Calculated properties

formula	space group	case	lab value	method	remark	result
WCdS₄	I4₁/a	-	-	vdW-DF2	doubtful: it relaxed to a cell whose proportions differ from the given one's by over 8%	lowest q = 0 optical phonon frequency ν_opt (minus sign if imaginary) 25.70 cm⁻¹
PtTaSi	Pnma	-	-	r2SCAN	-	N(E) within ~0.4 eV of E_F 0.484 states/eV per atom; G_Hill 81.59 GPa; modulus of elasticity (Hill average) 219.9 GPa; Poisson's ratio (Hill) 0.348; longitudinal sound speed in the polycrystalline material 4.857 km/s; isotropic aggregate V_S 2.348 km/s
RhCoTa₁₀	I4/mmm	-	-	HSE06	-	computed band gap 0.00 eV
AgKSiF₆	P312	-	-	PBEsol	-	ΔE_f -2.68 eV/atom
ordered SnS₀.₂₅Te₀.₇₅	R3̄m	uniaxially strained by +2% along [112̄0]	-	PBEsol	-	cell volume per atom 29.2 Å³ per atom
B2 PdMn	-	(110) biaxial strain, ε = -1%	-	PET-OMat-S (machine-learned potential)	not the ground state	lowest q = 0 optical phonon frequency ν_opt (minus sign if imaginary) 191.9 cm⁻¹
ordered RbMg₀.₅Hg₀.₅F₃	Fm3̄m	-	-	PET-MAD-S 1.6 (machine-learned potential)	-	lowest q = 0 optical phonon frequency ν_opt (minus sign if imaginary) 61.77 cm⁻¹
AlB2N3	Cmc21	at 12 GPa	-	PET-MAD-S 1.6 (machine-learned potential)	-	cell volume per atom 6.9 Å³ per atom
Ga₃Au₂Y	P6/mmm	-	-	MS2	doubtful: it includes the strain energy of another functional's geometry	ΔE_f -0.52 eV/atom
RuMoNb₂	Fm3̄m	-	-	vdW-DF-C09	-	cell volume per atom 15.9 Å³ per atom
Nb3Cu	Pm-3n	-	-	PET-OMAD-S (machine-learned potential)	-	incompressibility 153 GPa
Nb₅Ti	C2/m	-	-	HISS	without LO-TO splitting	ω_max(Γ) 216 cm⁻¹
AlB2-type scandium diboride	-	uniaxially strained by +1.5% along [0001]	-	PBEsol	-	average transverse strain -0.184 %
Sr2Au2InAg	P1	-	-	PBEsol	-	cell volume per atom 24.9 Å³ per atom
wurtzite aluminium phosphide	-	under an applied pressure of 6 GPa	AlP (zincblende, F-43m) at ambient pressure: smallest direct gap 3.58 eV (300 K)	GLLB-SC	-	computed minimum direct band gap 4.061 eV
Au₂Ta	P6/mmm	-	-	PBEsol	-	N(E) within ~0.4 eV of E_F 0.331 states/eV per atom; max. Γ phonon freq. (computed cell) 183.9 cm⁻¹
MgBeSe₂	P4̄m2	-	-	LDA	without LO-TO splitting	ω_max(Γ) 517 cm⁻¹
LiAgIn2Te4	I-4	-	-	PBEsol	doubtful	average ε_∞ 9.335; long-wavelength refractive index n_∞ averaged over polarisation directions 3.055
W₂Ti	Fd3̄m	-	-	optB88-vdW	-	ΔE_f 0.04 eV/atom
rhombohedral BaBiO3	R-3	+1.6% uniaxial strain along [0001]	unstrained BaBiO3 (R-3): a = 6.179, c = 15.039 Å (diffraction); unstrained BaBiO3 (orthorhombic): density 7.88 g/cm³	r2SCAN	-	lattice constant a 6.168 Å; c-axis lattice parameter 15.20 Å; mass density 7.845 g/cc; average nearest-neighbor distance 2.266 Å; minimum first-shell coordination distance d_min of O 2.129 Å; longest O–X distance (X = first-shell neighbor) 2.299 Å
Sn2Ge5C	Cmm2	-	-	MS2	-	N(E) within ~0.4 eV of E_F 0.157 states/eV per atom
MoKLiSe₄	I4̄	-	-	r2SCAN	doubtful	hole conductivity effective mass (directional harmonic mean) 4.663 m_0
AlNb₂C	R3m	-	AlNb2C (MAX phase): band gap 0 eV (metallic, no gap)	HSE06	-	computed band gap 0.00 eV
ordered In₀.₆Al₀.₄Sb₀.₄As₀.₆	R3m	-	-	PBE0-1/3	-	computed band gap 1.23 eV
MoSSe	Cm	(100) biaxial strain, ε = +1.5%	-	HSE06+D3(BJ)	-	cell volume per atom 18.1 Å³ per atom
TlLaO₃	P6₃/mmc	-	-	r2SCAN	-	ΔE_f -2.27 eV/atom
Al₄GaBN₆	Cm	-	-	PBEsol	-	hole conductivity effective mass (directional harmonic mean) 0.753 m_0
Au₂SrSiS₃Se	P1	-	-	LDA	-	computed band gap 0.70 eV
CuPt-type In₀.₅Al₀.₅P	-	under an applied pressure of 6 GPa	In0.5Al0.5P (zincblende random alloy, F-43m): smallest direct gap 2.6 eV (film, low-temperature optical absorption)	WC	-	computed minimum direct band gap 1.842 eV
TaNa₃SSe₃	R3m	-	-	SG4	-	effective mass of electrons 2.26 m_0
Ni₃Ti	Fmmm	-	-	HISS+SOC	-	computed band gap 0.00 eV
LuLaS₃	Cmcm	-	-	PBEsol	-	ΔE_f -2.19 eV/atom